Computed values

With DFT (r2SCAN), we obtain for In3GaO6 in R3 a net magnetic moment of 0.00 μB/atom.

With DFT (r2SCAN), we obtain for Ta2O5 in C2/m a net magnetic moment of 0.00 μB/atom.

Calculations on hexagonal CuKSe in No. 194 with hybrid DFT (HSE06) yield a net magnetic moment of 0.00 μB/atom.

Calculations on tetragonal La5RhS4 in No. 87 with DFT (r2SCAN) yield a net magnetic moment of 0.00 μB/atom.

With DFT (r2SCAN), we obtain for L21 AlCo2Ta a net magnetic moment of 0.50 μB/atom. As measured, it has a saturation moment per atom of 0.375 μB.

Calculations on tetragonal Cs2H in No. 136 with DFT (r2SCAN) yield a net magnetic moment of 0.27 μB/atom.

Calculations on triclinic Ba2Ge2O7Pb in No. 2 with r2SCAN+rVV10 yield a net magnetic moment of 0.00 μB/atom.

With DFT (r2SCAN), we obtain for orthorhombic CdRhSn in No. 70 a net magnetic moment of 0.00 μB/atom.